DFT results

Within DFT (r2SCAN), orthorhombic MnGaAl in No. 38 is found to have a logarithmic derivative of the magnetic moment with respect to volume of 1.51 and a bulk modulus B of 90.2 GPa.
Within r2SCAN+U, cubic Ba2NiReO6 in No. 225 is found to have a logarithmic derivative of the magnetic moment with respect to volume of 0.00 and a bulk modulus B of 146 GPa.
orthorhombic Ti5TaFe6 in No. 65 was studied in DFT (r2SCAN), where its logarithmic derivative of the magnetic moment with respect to volume equals 8.59 and its bulk modulus B equals 140 GPa.
Ta2CoAu in P4mm was studied in DFT (r2SCAN), where its logarithmic derivative of the magnetic moment with respect to volume equals 2.40 and its bulk modulus B equals 216 GPa.
tetragonal Zr2Ti2GeSi in No. 99 was studied in DFT (r2SCAN), where its logarithmic derivative of the magnetic moment with respect to volume equals 1.48 and its bulk modulus B equals 133 GPa.
Within DFT (r2SCAN), AlB2-type CrB2 is found to have a logarithmic derivative of the magnetic moment with respect to volume of 2.05 and a bulk modulus B of 222 GPa. As measured, it has a bulk modulus of 230 GPa (powder, high-pressure X-ray diffraction).
Within DFT (r2SCAN), tetragonal W2Co9Ni in No. 123 is found to have a logarithmic derivative of the magnetic moment with respect to volume of 1.31 and a bulk modulus B of 257 GPa.
tetragonal FeNi14As in No. 123 was studied in DFT (r2SCAN), where its logarithmic derivative of the magnetic moment with respect to volume equals 0.97 and its bulk modulus B equals 208 GPa.
monoclinic La8CoAl2 in No. 12 was studied in DFT (r2SCAN), where its logarithmic derivative of the magnetic moment with respect to volume equals 7.28 and its bulk modulus B equals 39.9 GPa.
Within DFT (r2SCAN), tetragonal La2MnPt3Ga4 in No. 115 is found to have a logarithmic derivative of the magnetic moment with respect to volume of 0.53 and a bulk modulus B of 113 GPa.
Within DFT (r2SCAN), Sc12ZrAl3 in P4/mmm is found to have a logarithmic derivative of the magnetic moment with respect to volume of 3.12 and a bulk modulus B of 63.3 GPa.
cubic Ti2CoIr in No. 225 was studied in DFT (r2SCAN), where its logarithmic derivative of the magnetic moment with respect to volume equals 0.74 and its bulk modulus B equals 201 GPa.
Within DFT (r2SCAN), hexagonal Ti6ZnBi2 in No. 189 is found to have a logarithmic derivative of the magnetic moment with respect to volume of 11.6 and a bulk modulus B of 102 GPa.
orthorhombic Y3Al3Si in No. 44 was studied in DFT (r2SCAN), where its logarithmic derivative of the magnetic moment with respect to volume equals -0.74 and its bulk modulus B equals 70.5 GPa.
monoclinic Ca2AlRhO6 in No. 14 was studied in DFT (r2SCAN), where its logarithmic derivative of the magnetic moment with respect to volume equals 0.05 and its bulk modulus B equals 188 GPa.
Sc4TeSe in P21/m was studied in DFT (r2SCAN), where its logarithmic derivative of the magnetic moment with respect to volume equals 1.34 and its bulk modulus B equals 69.7 GPa.
Within DFT (r2SCAN), Fe2NiIr5 in I4/mmm is found to have a logarithmic derivative of the magnetic moment with respect to volume of 0.71 and a bulk modulus B of 289 GPa.
Within DFT (r2SCAN), Sc3Fe2Si3 in Cmcm is found to have a logarithmic derivative of the magnetic moment with respect to volume of 2.43 and a bulk modulus B of 109 GPa.
tetragonal NbNi8RhAl2 in No. 123 was studied in DFT (r2SCAN), where its logarithmic derivative of the magnetic moment with respect to volume equals 1.67 and its bulk modulus B equals 214 GPa.
Sc2ZrN2 in R-3m was studied in DFT (r2SCAN), where its logarithmic derivative of the magnetic moment with respect to volume equals 0.18 and its bulk modulus B equals 137 GPa.
Within r2SCAN+U, tetragonal Sr2FeVO6 in No. 123 is found to have a logarithmic derivative of the magnetic moment with respect to volume of 0.24 and a bulk modulus B of 164 GPa.
Within DFT (r2SCAN), tetragonal TiFe4Si2 in No. 136 is found to have a logarithmic derivative of the magnetic moment with respect to volume of 1.32 and a bulk modulus B of 149 GPa.
orthorhombic Ba7In3N2 in No. 65 was studied in DFT (r2SCAN), where its logarithmic derivative of the magnetic moment with respect to volume equals -0.06 and its bulk modulus B equals 28.0 GPa.
tetragonal Sc2CrRh9 in No. 123 was studied in DFT (r2SCAN), where its logarithmic derivative of the magnetic moment with respect to volume equals 1.29 and its bulk modulus B equals 214 GPa.